Q: What does rev-vdW-DF2 give for KRb₃Sr₄Bi₂As₂ in #44 (remark: doubtful: it includes the strain energy of another functional's geometry)?
A: The formation energy per atom is -0.75 eV/atom.

Task: estimate the WC result for Ga₃NAs₂ in #156.
Answer: N(E) within ~0.2 eV of EF 0.098 states/eV per atom

Task: estimate the r²SCAN result for intermetallic HfAu₂Cu in #123 (lattice fixed to that of TaAu₂Cu).
Answer: average nearest-neighbor distance ⟨dNN⟩ 2.719 angstrom and average distance from the Hf site to its 12 nearest neighbors 2.915 angstrom

Task: estimate the r2SCAN+rVV10 result for PbZn₅S₄Te₂ in #8.
Answer: effective mass of electrons 0.38 m₀

Q: What does rVV10 give for Zr3SSeTe4 in P3m1 (+1% biaxial strain in the (0001) plane)?
A: The lowest optical-branch frequency at the BZ center (negative for an imaginary mode) is 18.83 1/cm.

Q: What does GGA-PBEsol give for magnesium lithium indium sulfide (Mg₂LiInS₄) in #121?
A: The formation energy per atom is -1.19 eV/atom.

Task: estimate the SCAN result for Ta2AlB in P63/mmc.
Answer: theoretical electronic band gap 0.00 eV

Q: What does HSE give for BaSr₂Pb₃Se₅S in #1?
A: The V/N is 30.7 Å^3/atom.

Task: estimate the BEEF-vdW result for InGaTe₂S in #8.
Answer: formation energy per atom -0.36 eV/atom

Q: What does rVV10 give for YLu₂F₃Br₆ in #12?
A: The theoretical minimum direct energy gap is 3.544 eV.

Q: What does r2SCAN+D3(BJ)-ATM give for strontium calcium arsenide (SrCa₂As₂) in #164 (under biaxial strain of +1.2% in the (0001) plane)?
A: The lowest optical-branch frequency at the BZ center (negative for an imaginary mode) is 100.2 1/cm, the orientationally averaged electronic relative permittivity εr,∞ is 6.504, the directionally averaged long-wavelength refractive index is 2.550 and the birefringence (ne − no) is 0.087.

Q: What does MACE-MPA-0 (machine-learned potential) give for intermetallic Y₃PdZn₂ in #123?
A: The V/N is 22.5 Å^3/atom.

Task: estimate the optB88-vdW result for Ti₄GaC₂As in #187.
Answer: N(E) within ~0.2 eV of EF 0.586 states/eV per atom

Q: What does GW (G0W0@r2SCAN) give for Na₂RuO₂Cl₄ in #139?
A: The theoretical minimum direct energy gap is 3.906 eV.

Q: What does r2SCAN-L give for MgCuZn2O4 in Pmm2 (remark: doubtful)?
A: The reciprocal of the direction-averaged inverse hole effective mass is 2.887 m₀.

Task: estimate the GGA-PBEsol result for intermetallic Pd₂Cu₃In₃ in #189 (lattice fixed to that of Pd₂Au₃In₃).
Answer: lowest optical-branch frequency at the BZ center (negative for an imaginary mode) 52.44 1/cm

Q: What does HSE give for SnGe₆Si in #160?
A: The formation energy per atom is 0.05 eV/atom.

Task: estimate the optPBE-vdW result for Ti6PdAu in Pm-3.
Answer: N(E) within ~0.2 eV of EF 1.260 states/eV per atom

Task: estimate the HSE result for CuAgIn₂Se₂Te₂ in #1 (+2.25% shear deformation between [010] and [100]).
Answer: theoretical electronic band gap 0.89 eV

In the lab, Al0.6Ga0.4N (alloy, wurtzite, P63mc) shows a band gap of 4.72 eV (film, 295 K, optical transmission).
Q: What does revPBE0 give for Ga2Al3N5 in R3m (at 6 GPa)?
A: The theoretical electronic band gap is 5.10 eV.

Q: What does HSE give for rock-salt indium mononitride in #225 (+6.75% shear deformation between [110] and [001])?
A: The lowest optical-branch frequency at the BZ center (negative for an imaginary mode) is 275.9 1/cm.

Task: estimate the RPA@r2SCAN result for intermetallic Cu₂Al₃ in #164.
Answer: formation energy per atom -0.16 eV/atom

Task: estimate the MACE-MPA-0 (machine-learned potential) result for intermetallic Fe₂Cu₃ in #139.
Answer: formation energy per atom 0.12 eV/atom

Q: What does r2SCAN+rVV10 give for barium yttrium palladium oxide (Ba₂YPdO₆) in #225?
A: The formation energy per atom is -2.46 eV/atom.

Q: What does GGA-PBEsol give for BeZn2Te3 in P3m1?
A: The V/N is 26.0 Å^3/atom.

Q: What does HSE give for copper germanide (Cu₅Ge) in #155?
A: The formation energy per atom is -0.03 eV/atom.

Task: estimate the r²SCAN result for Be₂Si₂P₃As in #5 (remark: without LO-TO splitting).
Answer: highest optical phonon frequency at Γ 586 1/cm

Task: estimate the GW (G0W0@r2SCAN) result for Y₂C₃N₆ in #12.
Answer: theoretical minimum direct energy gap 4.370 eV

Q: What does r2SCAN+SOC give for intermetallic V₂Ni₂PtPd in #25 (under biaxial strain of -0.5% in the (100) plane)?
A: The V/N is 12.7 Å^3/atom.

Task: estimate the GGA-PBEsol result for Li₂PbGeTe₂SSe in #8.
Answer: effective mass of electrons 0.33 m₀

Q: What does r²SCAN give for intermetallic CrCoNi₃ in #8 (remark: doubtful: the cells may be in different spin or electronic states, so their differences needn't come from the stated change)?
A: The formation energy per atom is 0.11 eV/atom.

Experiment gives unstrained ZrN (NaCl type, Fm-3m) a resistivity of 13.6 μΩ cm (298 K).
Q: What does r²SCAN give for cubic zirconium(III) nitride (-1.5% uniaxial strain parallel to [111])?
A: The electrical resistivity at 300 K is 14.2 uOhm cm.